At the GGA-PBEsol level, AlGa3P2Sb2 [Pm] shows a V/N of 24.1 Å3/atom.
According to mBEEF, KAuTe [#194] has a V/N of 31.6 Å3/atom. In the lab, it shows a volume of 30.36 Å³/atom (diffraction).
At the GGA-PBEsol level, Cs2SrMgI2Br4 [I4/mmm] shows a V/N of 38.1 Å3/atom.
At the GGA-PBEsol level, Sc$_{2}$PBi [#194] (+1.5% equibiaxial strain in (11$\bar{2}$0)) shows a V/N of 21.8 Å3/atom.
According to vdW-DF2, HfZr4S3Se7 [P3m1] has a V/N of 27.3 Å3/atom.
At the GGA-PBEsol level, HfRhPdZn [#119] shows a V/N of 15.2 Å3/atom.
At the PET-OMAD-S+D3(BJ) (machine-learned potential) level, BaSeWO$_{6}$ [#143] shows a V/N of 15.1 Å3/atom.
At the revTPSS level, AcScTeO$_{6}$ [#149] (+1% uniaxial strain parallel to [0001]) shows a V/N of 15.0 Å3/atom.
According to BEEF-vdW, CuAgHgSnS$_{4}$ [#82] (+2.25% equibiaxial strain in (001)) has a V/N of 24.6 Å3/atom.
According to HSE, AgPdGa [P-6m2] has a V/N of 16.0 Å3/atom.
At the PET-OMat-S (machine-learned potential) level, MnFeIr2 [I-4m2] shows a V/N of 12.6 Å3/atom.
At the WC level, MgZnO$_{2}$ [#141] (-2.25% equibiaxial strain in (001)) shows a V/N of 9.4 Å3/atom.